First-principles data

With PBEsol, we obtain for ZnBiF₆ (zinc bismuth fluoride) (R3̄, No. 148) (+2.4% [0001] uniaxial strain) a density of states within about 0.2 eV of the Fermi energy of 0.247 states/eV per atom, a total energy per atom referenced to zero strain of 1.277 meV/atom and a uniaxial stress (tension positive) of 0.879 GPa.

With PBEsol, we obtain for Nb₂AsP (Imm2, No. 44) a cell volume per atom of 16.3 Å³ per atom.

With HSE06@PBE, we obtain for Si₂GeN₄ (P2₁/m, No. 11) (biaxially strained by +2.4% in the (100) plane, cell otherwise fixed) a theoretical band-gap energy of 4.57 eV.

With HSEsol, we obtain for GaAlBN₃ (P3m1, No. 156) a theoretical direct gap Eg,dir of 4.676 eV.

Calculations on WMoS₃Se (P3m1, No. 156) (-3% [11̄00] uniaxial strain) with GFN1-xTB (tight binding) yield a cell volume per atom of 17.4 Å³ per atom.

With TPSS, we obtain for RuPt (P-6m2) (at 8 GPa) a theoretical band-gap energy of 0.00 eV.

Experiment gives HfSiO4 (I41/amd) a volume of 10.73 Å³/atom (diffraction). With PBE, we obtain for HfSiO4 (I41md) a cell volume per atom of 10.3 Å³ per atom.

With GFN1-xTB (tight binding), we obtain for Si₅GeN₈ (Pm, No. 6) ((100) plane strained biaxially by -0.8%) a theoretical direct gap Eg,dir of 4.201 eV.

In experiments on unstrained Cu2O (cuprite, Pn-3m), the highest zone-centre phonon is 605 cm⁻¹ (single crystal, infrared reflectance with Kramers-Kronig transformation). With rigid-ion Morse (force field), we obtain for cuprite copper(I) oxide (+1.5% [111] uniaxial strain) (remark: without LO-TO splitting) a highest-frequency Γ mode without LO–TO splitting of 704 1/cm.

Calculations on Ta₃WSi₈ (tantalum tungsten silicide) (C2, No. 5) with r²SCAN yield a cell volume per atom of 14.6 Å³ per atom.

When unstrained Zn2V2O7 (C2/m) is measured, the volume is 12.71 Å³/atom (diffraction). With SevenNet-l3i5 (machine-learned potential), we obtain for beta-zinc pyrovanadate ((010) plane strained biaxially by +2%) a cell volume per atom of 12.9 Å³ per atom.

Calculations on In3Al4P5As2 (Cm) with PET-MAD-S 1.6+D3(BJ) (machine-learned potential) yield a ΘD (elastic) of 362.4 K.

Calculations on hcp Cu (P63/mmc) with PBE yield a density of states within about 0.2 eV of the Fermi energy of 0.334 states/eV per atom, a mean Fermi velocity ⟨vF⟩ of 9.582 10⁵ m/s and a ΔE vs. FCC of 6.68 meV/atom.

In the lab, Bi (R-3m) shows a volume of 35.38 Å³/atom (diffraction). Calculations on rhombohedral bismuth with PET-OMat-S (machine-learned potential) yield a cell volume per atom of 36.7 Å³ per atom.

With rev-vdW-DF2, we obtain for GeScSbTe₄ (R3m, No. 160) (remark: doubtful: the gap is so narrow that the bands may be inverted) an orientationally averaged effective hole mass (harmonic average) of 0.177 m₀.

Calculations on HfZrCN (P4/mmm, No. 123) (pressurized to 3 GPa) with PET-MAD-S 1.6 (machine-learned potential) (remark: without LO-TO splitting) yield a highest-frequency Γ mode without LO–TO splitting of 509 1/cm.